Computed values

Within r²SCAN0, Cd2Si2PSbAs2 in C2 (+2% uniaxial strain along [010], other dimensions held) is found to have a calculated electronic band gap of 2.1 eV. In the lab, unstrained NiSi (Pnma) shows a band gap of 0 eV (a metal, no gap). B20 NiSi (+1.2% uniaxial strain along [111]) was studied in HSEsol, where its calculated electronic band gap equals 0.0 eV. Within r²SCANh, ordered AlP<sub>0.5</sub>As<sub>0.5</sub> in P-4m2 (-2.4% uniaxial strain along [001]) is found to have a calculated electronic band gap of 2.0 eV. LiAgAl<sub>2</sub>Te<sub>2</sub>Se<sub>2</sub> in C2 was studied in BEEF-vdW, where its calculated electronic band gap equals 1.4 eV. ZrNBr in R-3m was studied in GW (G0W0 from r²SCAN), where its calculated electronic band gap equals 2.5 eV. ZnTlF<sub>6</sub> in P-1 (on the lattice of HgTlF6) was studied in r²SCAN+D3(BJ), where its calculated electronic band gap equals 0.0 eV. K<sub>3</sub>GeSe<sub>3</sub> in C2/m was studied in DFT-r2SCAN, where its calculated electronic band gap equals 2.3 eV. In experiments on unstrained CaTe (Fm-3m), the optical gap is 4.1 eV. Within vdW-DF3-opt1, CaTe in P63/mmc (+1.5% uniaxial strain along [1-100], other dimensions held) is found to have a calculated electronic band gap of 1.5 eV. ZnSnTe<sub>2</sub> in R-3m was studied in DFT-HSE06, where its calculated electronic band gap equals 0.0 eV. Li<sub>2</sub>ZnSnTe<sub>4</sub> in I-42m was studied in optB88-vdW, where its calculated electronic band gap equals 0.6 eV. When CuGaS2 (I-42d) is measured, the band gap is 2.4 eV. CuGaS<sub>2</sub> in R-3m was studied in DFT-HSE06, where its calculated electronic band gap equals 1.6 eV. In<sub>4</sub>Al<sub>2</sub>As<sub>3</sub>Sb<sub>3</sub> in P3m1 was studied in r²SCAN+D3(BJ), where its calculated electronic band gap equals 0.0 eV. ordered Mg<sub>0.25</sub>Hg<sub>0.5</sub>Zn<sub>0.25</sub>Te in P-4m2 was studied in DFT-r2SCAN, where its calculated electronic band gap equals 0.7 eV. Experiment gives unstrained Ga0.25In0.75As (alloy, F-43m) a band gap of 0.57 eV (13 K, photoluminescence). ordered Ga<sub>0.25</sub>In<sub>0.75</sub>As in P-3m1 (+3% shear strain between [1-100] and [0001]) was studied in DFT-HSE06, where its calculated electronic band gap equals 0.0 eV. Within DFT-r2SCAN, BaV2P2 in I4/mmm is found to have a calculated electronic band gap of 0.0 eV. Within DFT-HSE06, SrNiZnAl2 in I4mm (on the lattice of SrPtZnAl2) is found to have a calculated electronic band gap of 0.0 eV.